First-principles data

orthorhombic Sr₁₀Fe₁₀O₂₉ (Pmmm) was studied in r²SCAN+U, quasi-harmonic to first order, where its axial thermal expansivity d(ln c)/dT at 300 K from r2SCAN+U equals 12.5 ppm/K.
calcite-type ferric borate was studied in r²SCAN+U, quasi-harmonic to first order, where its axial thermal expansivity d(ln c)/dT at 300 K from r2SCAN+U equals 12.5 ppm/K. Experiment gives FeBO3 (R-3c) a linear thermal expansion coefficient of 8 10⁻⁶/K (powder, 295 to 903 K, high-temperature X-ray diffraction).
beta-copper tetraborate was studied in r²SCAN+U, quasi-harmonic to first order, where its axial thermal expansivity d(ln c)/dT at 300 K from r2SCAN+U equals 3.3 ppm/K.